DFT results

## LaZrNi2Ge2 (P-3m1)
DFT-PBEsol results
remark: without LO-TO splitting
highest zone-center phonon: 246 cm-1

## Cs2K2OAt2 (I4/mmm)
DFT-PBEsol results
remark: without LO-TO splitting
highest zone-center phonon: 261 cm-1

## B4 zinc oxide, shear strain of +1.5% between the [1-100] and [11-20] directions
Tersoff (force field) results
remark: without LO-TO splitting
highest zone-center phonon: 678 cm-1
lab value: ZnO (P63mc): highest zone-centre phonon = 552 cm⁻¹ (the silent B1 mode, at 10 K, by inelastic neutron scattering, on a single crystal)

## wurtz-stannite Cu2CdSiSe4, -1% uniaxial deformation along [100]
PET-OMat-S (machine-learned potential) results
remark: without LO-TO splitting
highest zone-center phonon: 393 cm-1

## SrPb2Br5Cl (Cm)
PET-OMat-S (machine-learned potential) results
remark: without LO-TO splitting
highest zone-center phonon: 171 cm-1

## NbIrCo2 (P4/mmm)
DFT (r2SCAN) results
remark: without LO-TO splitting
highest zone-center phonon: 241 cm-1

## RbLi2F3 (I4/mmm)
DFT (LDA) results
remark: without LO-TO splitting
highest zone-center phonon: 525 cm-1

## In4BAs5 (Imm2)
DFT-PBEsol results
remark: without LO-TO splitting
highest zone-center phonon: 590 cm-1